Calculated properties

Hf5N4 (R-3m)
functional: GGA-PBEsol
formation energy: -1.67 eV per atom

MgCd3Se3Te (P3m1)
functional: HSE
calculated band gap: 1.17 eV

InGa7As2Sb6 (P1), neutral vacant gallium site (Va_{Ga}) (site 1 of 7), relative to the pure elements, supercell of 32 atoms
functional: HSE
remark: doubtful: it includes the strain energy of another functional's geometry
formation energy: 2.96 eV

La6In2C (Fm-3m), neutral In-on-La antisite, 36-atom cell
functional: r²SCAN
largest shift of a host atom: 0.290 Å

Pt5Al3 (Pbam), thallium-for-aluminum substitution (Tl_{Al}) (next to 2 Al and 10 Pt), 1 out of 12
functional: r²SCAN
substitution energy: 2.82 eV

MgLa2Y (P4mm), neutral yttrium-on-lanthanum antisite (Y_{La}) (next to 8 La and 4 Y), 32 atoms per supercell
functional: r2SCAN+SOC
density of states within about 0.4 eV of the Fermi level: 1.255 states/eV per atom

LaBiAl2O6 (R3), titanium-for-bismuth substitution (Ti_{Bi}), 1 out of 4
functional: r2SCAN+rVV10
remark: doubtful: the run may have ended in a false, metastable or unconverged electronic or spin state
substitution energy: -2.64 eV

NiPd7Cu4Sn4 (P-43m)
functional: GGA-PBEsol
remark: doubtful: the cell and its end members may not have kept one structure
energy of mixing from Ni2CuSn and Pd2CuSn in the Fm-3m structure: 9.492 meV/atom

NbNi2Si2 (I4/mmm), neutral niobium-on-silicon antisite (Nb_{Si}), relative to the pure elements, supercell of 25 atoms
functional: HSE
remark: doubtful: it includes the strain energy of another functional's geometry
formation energy: 3.74 eV

GeBi4Te7 (P-3m1), Hg substituting for Bi (site 1 of 2), 1 in 12
functional: HSE
remark: doubtful: the k-mesh, or the interpolation on it, may be too coarse
calculated widest gap near the Fermi level: 0.921 eV
experimental value: undoped GeBi4Te7 (layered, alternating Bi2Te3 quintuple and GeBi2Te4 septuple layers, PbBi4Te7 type, P-3m1): band gap = 0.17 eV (single crystal, 23 K, ARPES)

Sr2GeSe4 (Ama2)
functional: r²SCAN
remark: doubtful
hole mass (harmonic mean over directions): 1.457 m_e

V3Te4Se2 (Cm)
functional: MACE-MPA-0 (machine-learned potential)
remark: doubtful: it includes the strain energy of another functional's geometry
energy of mixing from VTe2 and VSe2 in the C2/m structure: -1.165 meV/atom